Compound & Space group & Theory & V/N [A^3/atom] & observed \\
\hline
Zr5In3B & P63/mcm & GGA-PBEsol & 20.0 & - \\
thallium hexafluoroaluminate & R3̄m & GGA-PBE & 18.8 & - \\
NpRh₂Al intermetallic & I4/mmm & r2SCAN meta-GGA & 17.1 & - \\
CuFeO(PO₄) & C2/c & r2SCAN+rVV10 & 10.9 & CuFeO(PO4) (Pnma): volume 10.77 Å³/atom (diffraction) \\